crystal, symmetry, system, method, remark, result, measured
Ag2InGaTe2Se2, P1, -, phonons at Γ and the response to a field (r²SCAN), -, static relative permittivity supplied to AMSET 11.9; effective POP energy 22 meV, -
AgBe3AlTe5, P1, -, r²SCAN+rVV10, -, volume 25.3 Å^3/atom, -
Ba3WO6, Fm-3m, -, r2SCAN, -, magnetic moment 0.00 μB/atom, -
iron tetraboride, No. 58, -, r2SCAN, the magnetic order is undecided, maximum magnetic moment on an individual atom 0.14 μB; spontaneous magnetization 0.06 T; absolute spin polarisation at the Fermi level 58 %; energy of the lowest non-ferromagnetic order relative to the ferromagnetic state 2 meV per magnetic atom, -
L10 manganese aluminum (110) surface, -, -, r2SCAN, -, work function 4.56 eV, -
AlTiTaO6, No. 102, -, r2SCAN, -, volume 10.3 Å^3/atom, -
HfTaN, No. 156, -, PBEsol, -, bulk modulus B 244 GPa, -
Cu2BeBS4, No. 121, -, r2SCAN, -, volume 15.0 Å^3/atom, -
Ta2Mn3Ge, No. 194, -, "Meep, on r²SCAN", -, dense-line contrast of the mask 93.1 %; best focus (BF) difference between two pitches on the photomask 8.3 nm, -
Sn3TeSe2 (301) surface, No. 62, -, r²SCAN+rVV10, perhaps lowered by a distortion, surface formation energy 0.33 J m⁻², -
CaY2Au6, No. 139, -, r2SCAN, -, volume 20.9 Å^3/atom, -
Sr3NdO4, No. 221, -, r²SCAN+rVV10, -, E_f -3.00 eV/atom, -
Ca2PtO4, No. 55, temperature: 300, HSE06, -, "largest principal value of the lattice thermal conductivity tensor at 300 K (HSE06, phonon BTE) 29.95 W m⁻¹ K⁻¹; average lattice thermal conductivity without isotope scattering at 300 K from the Boltzmann transport equation using HSE06 16.27 W m⁻¹ K⁻¹; four-phonon scattering rate normalized to the total rate for heat-carrying phonons at 300 K (BTE at the HSE06 level) 7.8 %; phonon mean free path at 50% cumulative lattice thermal conductivity at 300 K (BTE, HSE06) 39.5 nm; κ_L along a at 300 K (HSE06, BTE) 7.34 W m⁻¹ K⁻¹; κ_L along b at 300 K (BTE, HSE06) 11.02 W m⁻¹ K⁻¹", -
TlGeTe2, No. 55, -, r²SCAN+rVV10, without spin-orbit coupling, calculated energy gap 0.10 eV, -
Mg2GaNbO6, No. 146, -, r2SCAN, -, E_f -2.74 eV/atom, -
MnCrVO6, No. 2, -, r²SCAN+U, -, E_f -2.15 eV/atom, -
zinc molybdate, No. 12, -, HSE06, -, calculated energy gap 4.93 eV, "ZnMoO4 (P2/c): optical gap = 3.17 eV (at an unstated temperature, by optical absorption, on a powder of microcrystals)"
NaCl-type germanium arsenide, -, -, r2SCAN, -, root-mean-square band velocity at E_F 16.04 10⁵ m/s; plasma frequency for light polarized along a 10.26 eV; b-axis plasma frequency 10.26 eV; plasma frequency along the c axis 10.26 eV, -
Ba4FeZnN2, No. 123, -, "r²SCAN, from the optical spectrum", -, free-carrier plasma energy 2.86 eV, -
Be2TeSe, No. 122, temperature: 300, Boltzmann equation in r²SCAN+rVV10, -, directionally averaged lattice thermal conductivity κ_L at 300 K from the r2SCAN phonon BTE 44.39 W m⁻¹ K⁻¹; smallest principal value of the lattice thermal conductivity tensor at 300 K from r²SCAN with van der Waals interactions 44.2 W m⁻¹ K⁻¹; max/min LTC anisotropy at 300 K (DFT-r2SCAN + BTE) 1.01; r2SCAN Boltzmann-equation mean phonon linewidth relative to frequency at 300 K 0.25 %; coherence fraction κ_C/(κ_P + κ_C) at 300 K from r2SCAN BTE calculations 0.45 %, -
Zr3N12Te4, No. 125, no spin, r2SCAN, -, theoretical density 5.98 g cm⁻³; cohesive energy (E_coh) 4.26 eV/atom, -
AlGe8Sb, No. 44, -, "a photodiode's simulation (drift-diffusion, with HSE06's gap and carriers and r²SCAN+rVV10's spectrum)", -, bandwidth (BW) as a photodiode 94.47 GHz; η × f_3dB 89.08 GHz; saturation current density J_sat 38585.0 A/cm²; QE at 940 nm 94 %, -
ZnBeS2, No. 160, -, HSE06, -, "largest principal value of the lattice thermal conductivity tensor at 300 K (HSE06, phonon BTE) 27.92 W m⁻¹ K⁻¹", -
Ga2Se5, No. 18, -, r²SCANh, -, E_f -0.51 eV/atom, -